Crystal & Symmetry & System & Theory & Remark & Result & experiment \\
\hline
sodium lanthanum titanate (NaLaTi$_2$O$_6$) & Pmm2 & P = 2.5 GPa & LDA & doubtful & electron effective mass 0.57 mₑ & - \\
ordered Hf$_{0.25}$Ti$_{0.75}$Si$_2$ & C222 & - & r2SCAN & - & density of states N(E) averaged over approximately E$_F$ ± 0.4 eV 0.311 states/eV per atom & - \\
Ca5As3H & P63/mcm & +2% biaxial strain in the (0001) plane & PBE & - & reciprocal of the direction-averaged inverse hole effective mass 0.210 mₑ; E(ε) − E(0) 7.203 meV per atom; half-trace of the in-plane stress tensor (compression negative) 2.468 GPa & - \\
ordered ZnS$_{0.5}$Te$_{0.5}$ & P$\bar{4}$m2 & (001) biaxial strain, ε$_∥$ = -3%, ε$_⊥$ = 0 & PBE & without LO-TO splitting & top zone-centre optical mode 273 1/cm & - \\
Nb1 Se3 Te1 W1 & P3m1 & (0001) biaxial strain, ε$_∥$ = +2%, ε$_⊥$ = 0 & vdW-DF & - & density of states N(E) averaged over approximately E$_F$ ± 0.2 eV 0.543 states/eV per atom & - \\
KSnI2Br & P4/mmm & - & SevenNet-0 (machine-learned potential) & - & cell volume per atom 45.1 Å3/atom & - \\
Ni1 Si2 Ti1 & P4/mmm & - & PBEsol & - & lowest ω$_{opt}$(Γ) (< 0 if imaginary) 64.71 1/cm & - \\
Ge1 O8 Si2 Sn1 & P1 & - & r2SCAN & - & calculated minimum vertical band gap 4.145 eV & - \\
S3 Se1 V1 W1 & P3m1 & - & PBE+D3(BJ) & - & net magnetic moment μ 0.12 μB per atom & - \\
Hf1 Ni2 & Fd$\bar{3}$m & using the HfW$_2$ cell parameters & PBE & doubtful & density of states N(E) averaged over approximately E$_F$ ± 0.2 eV 0.746 states/eV per atom & - \\
Ge1 Si11 & Cm & - & r2SCAN & - & lattice parameter along the a axis 14.34 Å; unit cell dimension b 3.844 Å; length of lattice vector c 9.197 Å; crystallographic density D$_x$ 2.601 g/cm³; average nearest-neighbor distance 2.353 Å; cell angle beta (conventional cell) 106.1 degrees & - \\
titanium orthosilicate (TiSiO$_4$) & R3m & - & r2SCAN & - & ΔH$_f$ -3.08 eV/atom & - \\
As1 Br1 Co1 Hg1 & P3m1 & - & PBEsol & - & cell volume per atom 21.7 Å3/atom & - \\
orthorhombic zinc silicon nitride & Pna2$_1$ & -0.5% biaxial strain parallel to (001) & PBEsol & - & cell volume per atom 10.2 Å3/atom & - \\
FeB-type YNi & Pnma & - & PBEsol & - & cell volume per atom 19.3 Å3/atom & volume = 20.34 Å³/atom (diffraction) \\
ordered Sn$_{0.25}$Ge$_{0.75}$Te & Pm & +2% biaxial strain parallel to (001) & rev-vdW-DF2 & - & first-shell Te bond distance (max.) 3.421 Å; ε$_{zz}$ (z normal to the (001) plane) -0.674 % & - \\